Q: What does r²SCAN give for Ti7Pd11In2 [Imm2]?
A: The formation energy is -0.6 eV per atom.

Task: estimate the r2SCAN+rVV10 result for monoclinic TlIO7Se [P21].
Answer: formation energy -0.6 eV per atom

Q: What does r²SCAN give for orthorhombic Bi2Ca7SiO6 [Cmcm]?
A: The formation energy is -2.6 eV per atom.

Task: estimate the r²SCAN result for rhombohedral GaInO3 [R3c].
Answer: formation energy -1.9 eV per atom

Task: estimate the r²SCAN result for tetragonal HfGeBi [P4/nmm].
Answer: formation energy -0.3 eV per atom

Task: estimate the r²SCAN result for Ta4Si2C3 [P-3m1].
Answer: formation energy -0.5 eV per atom

Q: What does r2SCAN+rVV10 give for tetragonal BiSr2I [I41/amd]?
A: The formation energy is -1.5 eV per atom.

Q: What does r²SCAN give for CuZnAlS3 [C2221]?
A: The formation energy is -0.9 eV per atom.

Task: estimate the r²SCAN result for Cs2Mg5B4N8 [C2/c].
Answer: formation energy -1.0 eV per atom

Q: What does r²SCAN give for trigonal LaLi3Sb2 [P-3m1]?
A: The formation energy is -1.0 eV per atom.

Task: estimate the HSE06 result for trigonal Re2La2Ca2O9 [P321].
Answer: formation energy -2.6 eV per atom

Q: What does r²SCAN give for Y5Cu4Zr10N20 [C2/m]?
A: The formation energy is -1.5 eV per atom.

Task: estimate the HSE06 result for pyrite-type germanium dioxide.
Answer: formation energy -1.4 eV per atom
In experiments on GeO2 (phase not stated), the formation enthalpy is -131.7 kcal/mol (298 K).

Task: estimate the r²SCAN result for rhombohedral CeCmO4 [R-3m].
Answer: formation energy -3.4 eV per atom

Task: estimate the r2SCAN+rVV10 result for PtIn32Sb31 [Cm].
Answer: formation energy -0.2 eV per atom

Q: What does r²SCAN give for monoclinic HfPt3Ag2Se6 [Cm]?
A: The formation energy is -0.6 eV per atom.

Task: estimate the PBEsol result for tetragonal PaLaO4 [I41/amd].
Answer: formation energy -3.7 eV per atom

Q: What does r²SCAN give for orthorhombic Ir3Zr3SiP2 [Pnma]?
A: The formation energy is -1.2 eV per atom.

Task: estimate the PBE0 result for alpha-boron oxide [P3121].
Answer: formation energy -2.5 eV per atom
In experiments on B2O3 (P3121), the formation enthalpy is -1272.8 kJ/mol (hexagonal, 298 K).

Q: What does r²SCAN give for orthorhombic Zn2Ir2B [Immm]?
A: The formation energy is -0.3 eV per atom.

Q: What does r²SCAN give for ZnMoO4 [I-4]?
A: The formation energy is -1.9 eV per atom.
In experiments on ZnMoO4 (P-1), the formation enthalpy is -1139.7 kJ/mol.

Task: estimate the r²SCAN result for trigonal gold(I) iodide [P3221].
Answer: formation energy 0.0 eV per atom
When AuI (P42/ncm) is measured, the formation enthalpy is 0 eV/atom (298 K).

Task: estimate the r²SCAN result for tetragonal Sc6GeN5 [P4mm] (spin-unpolarized).
Answer: formation energy -1.8 eV per atom

Task: estimate the r²SCAN result for Hf2TaAlC2 [P63/mmc].
Answer: formation energy -0.8 eV per atom

Task: estimate the r²SCAN result for BaOs4Al4 [P4/nmm].
Answer: formation energy -0.2 eV per atom

Task: estimate the HSE06 result for orthorhombic MnNiO3 [Ibca].
Answer: formation energy -1.5 eV per atom

Q: What does HSE06 give for Ca2NF [I41/amd]?
A: The formation energy is -2.1 eV per atom.

Q: What does r²SCAN give for orthorhombic In2Rh [Cmcm]?
A: The formation energy is -0.4 eV per atom.

Task: estimate the r²SCAN result for rhombohedral Ta2MgB6 [R-3m].
Answer: formation energy -0.7 eV per atom

Task: estimate the r2SCAN+U result for brannerite-type magnesium metavanadate.
Answer: formation energy -2.5 eV per atom
When it is measured, the formation enthalpy is -2200 kJ/mol (298 K, Kubaschewski's thermochemical tables).

Q: What does r2SCAN+rVV10 give for AcNbO4 [P2/c]?
A: The formation energy is -3.4 eV per atom.

Q: What does r²SCAN give for tetragonal Ti3Mg5Li2O5N3F2 [P4/mmm]?
A: The formation energy is -2.7 eV per atom.